Calculated properties

Formula	Space group	experiment	Theory	Result
rhombohedral ordered Bi2Te2.5S0.5	R-3m, rhombohedral	-	HSE06	calculated Eg^dir 0.60 eV; calculated band gap in the presence of spin-orbit coupling 0.19 eV
warwickite BGaMgO4	-	-	HSE06	calculated Eg^dir 5.37 eV
Bi4Te3Se3	Cm	-	HSE06	calculated Eg^dir 0.66 eV; calculated band gap in the presence of spin-orbit coupling 0.20 eV
tetragonal CdP4Si2Zn	I-4, tetragonal	-	HSE06	calculated Eg^dir 2.12 eV; mass per unit volume 3.69 g cm⁻³; decomposition energy (negative if stable) 11 meV atom⁻¹
La11ScIn20O48	F222	-	HSE06	calculated Eg^dir 3.63 eV; calculated band gap in the presence of spin-orbit coupling 3.63 eV; mass per unit volume 6.55 g cm⁻³; decomposition energy (negative if stable) 54 meV atom⁻¹
monoclinic BiCaLaO6Sr	Pc, monoclinic	-	HSE06	calculated Eg^dir 4.13 eV; calculated band gap in the presence of spin-orbit coupling 3.94 eV
tausonite (strontium titanate)	-	smallest direct gap = 3.75 eV (cubic perovskite, Γ-Γ), band gap = 3.3 eV (perovskite)	HSE06	calculated Eg^dir 3.71 eV; calculated band gap in the presence of spin-orbit coupling 3.32 eV
monoclinic LaNaO3Pd	C2/m, monoclinic	-	HSE06	calculated Eg^dir 2.49 eV
monoclinic AsCu3S3Se	Cm, monoclinic	-	HSE06	calculated Eg^dir 0.59 eV; calculated band gap in the presence of spin-orbit coupling 0.39 eV
monoclinic BiO7Sr4	P21, monoclinic	-	HSE06	calculated Eg^dir 2.40 eV
KSi3As3	Pbam	-	HSE06	calculated Eg^dir 2.08 eV; calculated band gap in the presence of spin-orbit coupling 2.04 eV
tetragonal CsKS	P4/nmm, tetragonal	-	HSE06	calculated Eg^dir 3.42 eV
orthorhombic MgO2Sr	Pnma, orthorhombic	-	HSE06	calculated Eg^dir 4.69 eV; calculated band gap in the presence of spin-orbit coupling 4.69 eV
monoclinic AsP3Si2Zn2	C2, monoclinic	-	HSE06	calculated Eg^dir 1.87 eV
cubic Ca3Se4Sn	Pm-3m, cubic	-	HSE06	calculated Eg^dir 0.32 eV
tetradymite-type Bi2Te2Se	R-3m	band gap = 0.28 eV (kawazulite, rhombohedral tetradymite-type, 295 K, infrared transmission)	HSE06	calculated Eg^dir 0.76 eV